Benchmark for NbMnSi (P-62m)

### Volume
| source | value | notes |
|---|---|---|
| WC | 13.53 Å³/atom | calculated |
| hybrid DFT (HSE06) | 15.02 Å³/atom | calculated |
| MACE-MPA-0 (machine-learned potential) | 14.09 Å³/atom | calculated |
| revTPSS | 13.68 Å³/atom | calculated |
| SCAN | 14.21 Å³/atom | calculated |
| DFT-PBEsol | 13.39 Å³/atom | calculated |
| DFT-PBE | 13.8 Å³/atom | calculated |
| DFT (r2SCAN) | 14.36 Å³/atom | calculated |
| r2SCAN+rVV10 | 14.27 Å³/atom | calculated |
| PET-OMat-S (machine-learned potential) | 14.03 Å³/atom | calculated |
| lab | 14.07 Å³/atom | diffraction |

### Lattice constant c
| source | value | notes |
|---|---|---|
| DFT-PBE | 3.475 Å | calculated |
| DFT-PBEsol | 3.436 Å | calculated |
| lab | 3.553 Å | Fe2P type, 293 K |

### Lattice constant a
| source | value | notes |
|---|---|---|
| DFT-PBE | 6.421 Å | calculated |
| DFT-PBEsol | 6.366 Å | calculated |
| lab | 6.416 Å | Fe2P type, 293 K |